BaNdCo2O5 (Pmmm): calculated and measured properties

Volume. Experiment gives 13.04 Å³/atom (diffraction). Calculations give 13.07 Å³/atom with DFT (r2SCAN).